First-principles data

* orthorhombic Ga3AlNAs3 (Pmm2): DFT (PBEsol) (remark: doubtful: the gap is so narrow that the bands may be crossed or inverted) calculated band gap 0.1 eV
* cubic ScNbO4 (F-43m), on the lattice of AlNbO4: hybrid DFT (HSE06) calculated band gap 6.6 eV; vs experiment: ScNbO4 (P2/c): optical gap 4.8 eV (from a fit with excitons, not a Tauc plot, at room temperature, by diffuse reflectance, on a powder)
* trigonal VTiSiC3 (P3m1), +3.6% shear strain between [11-20] and [1-100]: HISS calculated band gap 0.0 eV
* cubic NbIrSi (F-43m), on the lattice of NbCoSi: DFT (PBEsol) (remark: doubtful: the gap is so narrow that the bands may be crossed or inverted) calculated band gap 0.0 eV
* Cs2KCo3Se6 (C2/m), +2.4% biaxial strain in the (100) plane, other dimensions held: B1WC calculated band gap 1.5 eV
* rhombohedral In3P2 (R-3m): hybrid DFT (HSE06) calculated band gap 0.0 eV
* orthorhombic Ti3InC (Cmmm), on the lattice of Ti3InN: hybrid DFT (HSE06) calculated band gap 0.0 eV
* rhombohedral SrMgPdZn (R3m): r²SCAN+SOC calculated band gap 0.0 eV
* monoclinic VSn2I6 (C2/m): hybrid DFT (HSE06) calculated band gap 2.3 eV
* orthorhombic GaAl3AsSb3 (Amm2), at 4 GPa: PBE0 calculated band gap 1.3 eV
* monoclinic Au2N2C2SO (Pm), on the lattice of Ag2N2C2SO: DD-r²SCANH calculated band gap 3.5 eV
* orthorhombic BaZn2SnGe (Imm2): mBEEF calculated band gap 0.0 eV
* Be2HgZnTe4 (P3m1): B3PW91 calculated band gap 1.9 eV
* monoclinic AlScO3 (P21/m): GW (G₀W₀@r²SCAN) calculated band gap 7.0 eV
* LiSr2CuO4 (P4/mmm), on the lattice of LiSr2AgO4: HSE03+SOC calculated band gap 1.6 eV
* trigonal Sr3Fe2PbO9 (P-3m1): hybrid DFT (HSE06) calculated band gap 0.0 eV
* AgNO3 (R-3c), +1.5% shear strain between [0001] and [11-20]: r²SCANh calculated band gap 3.0 eV
* rhombohedral MnFeO3 (R3): hybrid DFT (HSE06) (remark: doubtful) calculated band gap 2.0 eV
* LiTiNO (Pmmn): QSGW calculated band gap 2.7 eV
* tetragonal Al2GeTe (I-42d), +0.75% shear strain between [100] and [001]: DFT (r2SCAN) calculated band gap 1.4 eV
* BiSeO (I4/mmm), at 2 GPa: hybrid DFT (HSE06) calculated band gap 1.1 eV
* rhombohedral Sc2HfN2 (R-3m): M06-SX calculated band gap 0.0 eV
* monoclinic HgZn2CdSSe3 (Cm), +1.5% biaxial strain in the (001) plane, other dimensions held: hybrid DFT (HSE06) calculated band gap 1.2 eV
* triclinic Cs2Au2ZrS3Se (P1): hybrid DFT (HSE06) calculated band gap 2.3 eV